DFT results

Crystal, Symmetry, Case, experiment, Functional, Remark, Result
In3GaTeSe2S, Cm, -, -, SevenNet-0+D3(BJ) (machine-learned potential), -, shear modulus (Hill average) 11.03 GPa; Young's modulus (Hill average) 29.32 GPa; highest zone-centre vibration of the computed cell 263.9 cm⁻¹; energy of mixing from In4TeSe2S and Ga4TeSe2S in the Cm structure 20.87 meV/atom; Poisson's ratio (Hill average) 0.330
HfTi2C3, P3m1, -, -, MACE-MPA-0 (machine-learned potential), -, shear modulus (Hill average) 45.03 GPa; Young's modulus (Hill average) 124.0 GPa; elastic constant C11 245.6 GPa; elastic constant C12 142.3 GPa; elastic constant C13 131.6 GPa; elastic constant C33 210.4 GPa
Heusler AlNbRu2, -, "uniaxially strained by +1.6% along [001], zero transverse strain", -, WC, -, density of states within about 0.2 eV of the Fermi level 0.075 states/eV per atom
AgAlGa2La, Imm2, -, -, DFT-LDA, -, volume 19.7 Å³ per atom
silicon phosphide (SiP), R3m, -, "SiP (Cmc21): volume = 20.64 Å³/atom (293 K, diffraction)", r2SCAN+D3(BJ), -, volume 20.3 Å³ per atom
NbFe4Pd, F-43m, -, -, HISS, -, calculated band gap 0.00 eV
Au2Pd, C2/m, -, -, SevenNet-l3i5 (machine-learned potential), -, volume 17.2 Å³ per atom
YZr3, P4/mmm, -, -, PET-OMat-S (machine-learned potential), -, volume 25.2 Å³ per atom
Br2CaCl4CsIn, C2, -, -, DFT (PBEsol), -, volume 35.8 Å³ per atom
calcium fluoride (CaF2), Fm-3m, uniaxial [110] strain of -1%, "unstrained CaF2 (fluorite, Fm-3m): highest zone-centre phonon = 323 cm⁻¹ (single crystal, 300 K, Raman spectroscopy)", DFT (PBEsol), without LO-TO splitting, highest zone-center phonon frequency 323 cm⁻¹
C11b Cr2Al, I4/mmm, -, -, PBEsol+DMFT, -, largest lasting moment of a d shell in the paramagnet 0.245 μB; largest instantaneous moment of a d shell 1.942 μB; mass enhancement of the quasiparticles 1.323
Ge2Si, Imm2, "-4.5% uniaxial strain along [001], other dimensions held", -, optB88-vdW, -, "energy relative to the unstrained cell 17.74 meV/atom; uniaxial stress, positive in tension -5.608 GPa"
HgMgO2, R-3m, uniaxial [1-100] strain of +1%, -, SCAN+rVV10, -, calculated smallest direct gap 2.656 eV
hexagonal Li3P, P63/mmc, -, "a = 4.273, c = 7.595 Å (Na3As type), density = 1.43 g/cm³ (Na3As type, 298 K)", r2SCAN meta-GGA, -, lattice constant c 7.546 Å; density 1.482 g/cm³
BiOSbSr4, I4mm, -, -, DFT (PBEsol), doubtful, mean electronic relative permittivity 9.286; long-wavelength refractive index (mean over directions) 3.047
PtSe3TaTe, Cm, -2.4% biaxial strain parallel to (100), -, r2SCAN+D3(BJ), "doubtful: the average over energy may be far from the value at the Fermi level itself, and can even change the other way", density of states within about 0.2 eV of the Fermi level 0.553 states/eV per atom
CdO16W4Zn3, P2, -, -, DFT (PBEsol), doubtful, hole mass (harmonic mean over directions) 1.101 m_e
MgO2Sr, P4/mmm, -, -, r2SCAN+D3(BJ)-ATM, -, volume 13.8 Å³ per atom
HgILiSe, R3m, -, -, DFT (PBEsol), -, lowest optical phonon at the zone centre (negative if imaginary) 25.11 cm⁻¹
Ru3Zn, P4/mmm, same cell size and shape as Co3Zn, -, DFT (PBEsol), -, calculated band gap 0.00 eV
InV2, I4/mmm, -, -, r2SCAN meta-GGA, -, volume 15.9 Å³ per atom
HfO4Sn, Cmmm, -, -, DD-RSH-CAM, -, calculated band gap 5.33 eV
LuAg2, I4/mmm, -, -, PET-OMAD-S (machine-learned potential), -, volume 19.7 Å³ per atom
Mg4Cd2TeSe5, P1, -2% uniaxial strain along [001], -, r2SCAN meta-GGA, -, lowest optical phonon at the zone centre (negative if imaginary) 40.64 cm⁻¹; mean electronic relative permittivity 5.001; long-wavelength refractive index (mean over directions) 2.236
BiNY2, P4/nmm, -1% biaxial strain parallel to (110), -, r2SCAN meta-GGA, -, "density of states within about 0.2 eV of the Fermi level 0.072 states/eV per atom; energy relative to the unstrained cell 2.790 meV/atom; mean in-plane stress, positive in tension -1.968 GPa"
Ba3GeO9Sn2, P-3m1, -, -, SevenNet-0 (machine-learned potential), without LO-TO splitting, highest zone-center phonon frequency 705 cm⁻¹
wurtzite ZnTe, P63mc, "+2.4% biaxial strain in the (10-10) plane, other dimensions held", "ZnTe (P63mc): band gap = 2.3 eV (nanostructure, micro-photoluminescence of single nanowires at room temperature)", DFT (PBEsol), -, calculated band gap 0.96 eV
IrMoNiW, Pmmm, -, -, PBEsol+SOC, -, density of states within about 0.2 eV of the Fermi level 0.667 states/eV per atom
AuSbSe2, R-3m, -, -, DFT (PBEsol), -, formation energy -0.08 eV per atom
Mo2NbV, Imm2, -, -, DFT (PBEsol), -, bulk modulus 233 GPa
GeSSb2Te3, R3m, -, -, HISS+SOC, doubtful: the gap is so narrow that the bands may be crossed or inverted, calculated band gap 0.09 eV
CdMg4O5, I4/m, same cell size and shape as Mg4ZnO5, -, r2SCAN meta-GGA, -, mean distance to the nearest neighbour 2.011 Å; mean distance from the Cd site to its 6 nearest neighbours 2.204 Å